{"compound": "In2Al3Ga5N10", "space_group": "Pm", "method": "AM05", "theoretical band gap Eg [eV]": 0.68}
{"compound": "Cu2Al3 intermetallic", "space_group": "R-3m, No. 166", "system": "(10-11)-oriented surface, t_film = 7.3 Å", "method": "DFT-r2SCAN", "theoretical band gap Eg [eV]": 0.00}
{"compound": "WSSe", "space_group": "P-3m1, No. 164", "system": "nanosheet, 2L", "measured": "WSSe (P3m1): optical gap = 1.89 eV (film, 1 layer, 4 K, reflectance contrast and photoluminescence)", "method": "HSE06@PBE", "theoretical band gap Eg [eV]": 1.58}
{"compound": "C49 titanium disilicide", "system": "(0 0 1)-oriented surface, t_film = 7.2 Å", "measured": "bulk TiSi2 (C49, Cmcm): band gap = 0 eV (metallic, no gap)", "method": "DFT-PBEsol", "theoretical band gap Eg [eV]": 0.00}
{"compound": "indium gallium nitride InGa5N6", "space_group": "Pm, No. 6", "method": "DFT (LDA)", "theoretical band gap Eg [eV]": 0.96}
{"compound": "actinium", "system": "(110) surface slab, thickness ~10 Å, Pb replacing the outermost Ac atoms", "method": "DFT-PBEsol", "theoretical band gap Eg [eV]": 0.00}
{"compound": "4H-carbon", "measured": "C (diamond): band gap = 5.47 eV (near room temperature)", "method": "DFT-PBEsol", "theoretical band gap Eg [eV]": 4.38}
{"compound": "NiAs-type CrTe", "space_group": "P63/mmc", "system": "(11-20) surface, 4.1 Å film", "measured": "bulk CrTe (B8_1 (NiAs type), P63/mmc): band gap = 0 eV (metallic, no gap)", "method": "DFT-PBE", "theoretical band gap Eg [eV]": 0.00}
{"compound": "NbMo5 intermetallic", "space_group": "P2/m, No. 10", "method": "DFT-r2SCAN", "theoretical band gap Eg [eV]": 0.00}
{"compound": "TlSe-type thallium indium sulfide", "space_group": "I4/mcm, No. 140", "measured": "TlInS2 (layered, C2/c): band gap = 2.28 eV (fundamental absorption edge)", "method": "GLLB-SC", "theoretical band gap Eg [eV]": 2.06}
{"compound": "ordered GeS0.5Te0.5", "space_group": "Cm, No. 8", "system": "(0 1 0)-oriented surface, t_film = 6.1 Å", "method": "DFT-PBE", "theoretical band gap Eg [eV]": 0.82}
{"compound": "TaNbW2S4Se4", "space_group": "P-6m2, No. 187", "method": "GFN1-xTB (tight binding)", "theoretical band gap Eg [eV]": 0.00}
{"compound": "ordered Ge0.5Si0.5O2", "space_group": "I41md, No. 109", "method": "DFT-PBE", "theoretical band gap Eg [eV]": 2.73}
{"compound": "TiPdGe", "space_group": "P-62m", "system": "(10-10) surface, 9.5 Å film", "method": "vdW-DF-cx", "theoretical band gap Eg [eV]": 0.00}
{"compound": "rock salt tin monophosphide", "space_group": "Fm-3m, No. 225", "method": "DFT-PBE", "theoretical band gap Eg [eV]": 0.00}
{"compound": "WMoS2Se2", "space_group": "Pm", "system": "sheet, 2 layers", "measured": "WMoS2Se2 (alloy, P63/mmc): optical gap = 1.74 eV (nanostructure, UV-Vis absorbance)", "method": "HSE06@PBE", "theoretical band gap Eg [eV]": 1.80}
{"compound": "ordered Zr0.5Ti0.5O2", "space_group": "P2/c, No. 13", "system": "(0 0 1)-oriented surface, t_film = 5.2 Å", "measured": "bulk Zr0.5Ti0.5O2 (alloy, Pbcn): band gap = 3.65 eV (diffuse reflectance at room temperature)", "method": "HSEsol", "theoretical band gap Eg [eV]": 4.66}
{"compound": "Al4N3F3", "space_group": "C2, No. 5", "system": "(1 0 0)-oriented surface, t_film = 4.1 Å", "method": "HSE06@PBE", "theoretical band gap Eg [eV]": 1.60}
{"compound": "In2Sb2TeSe5", "system": "sheet", "method": "DFT-HSE06", "theoretical band gap Eg [eV]": 0.79}
{"compound": "D019 MoCo3", "space_group": "P63/mmc", "method": "r2SCAN+rVV10", "theoretical band gap Eg [eV]": 0.00}
{"compound": "SnBiSbTe4", "space_group": "R3m, No. 160", "system": "nanosheet, 2L", "method": "vdW-DF-cx", "theoretical band gap Eg [eV]": 0.48}
{"compound": "red copper oxide", "space_group": "Pn-3m, No. 224", "system": "(1 1 1)-oriented surface, t_film = 12.2 Å", "measured": "bulk Cu2O (Pn-3m): band gap = 2.17 eV (0 K)", "method": "DFT-HSE06", "theoretical band gap Eg [eV]": 1.81}
{"compound": "ordered Hf0.5Zr0.5O2", "space_group": "Cmmm, No. 65", "system": "(1 0 0)-oriented surface, t_film = 6.8 Å", "method": "DFT-PBEsol", "theoretical band gap Eg [eV]": 3.97}
{"compound": "YVS6", "space_group": "Pm", "method": "rVV10", "theoretical band gap Eg [eV]": 0.00}